[WC] alpha-quartz SiO2, (0001)-plane biaxial strain: -0.5%: energy relative to the unstrained cell = 0.148 meV/atom, mean in-plane stress, positive in tension = -0.392 GPa
[r²SCAN] Ta2NbCN2 in P3m1, No. 156: volume = 11.0 Å³ per atom
[DFT-LDA] cubic TaC: volume = 10.7 Å³ per atom [experiment: volume = 11.04 Å³/atom (diffraction)]
[r²SCAN+rVV10] TiBr2 in Fm-3m, No. 225: net moment = 0.67 μB per atom
[GGA-PBEsol] rock-salt ScS in Fm-3m, at 8 GPa: electrons' mean free path at 300 K = 4.504 nm
[RPBE] NaCl-type ScSb: density of states within about 0.2 eV of the Fermi level = 0.178 states/eV per atom, mean Fermi velocity = 6.416 10⁵ m/s
[GGA-PBEsol] calcite-type GaBO3 in R-3c: elastic constant C33 = 272.0 GPa, elastic constant C44 = 85.91 GPa, Poisson's ratio (Hill average) = 0.275, longitudinal speed of sound in a polycrystal = 8.349 km/s, transverse speed of sound in a polycrystal = 4.652 km/s, elastic Debye temperature = 752.1 K
[GGA-PBEsol] CaMg2Sb2 in P-3m1, No. 164: lattice constant a = 4.642 Å, lattice constant c = 7.463 Å, density = 3.960 g/cm³, mean distance to the nearest neighbour = 2.920 Å, mean distance from Sb to its 7 nearest neighbours = 3.019 Å [experiment: a = 4.66, c = 7.58 Å (CaAl2Si2 type, trigonal, literature diffraction), density = 3.95 g/cm³ (Al2CaSi2 type, direct density measurement)]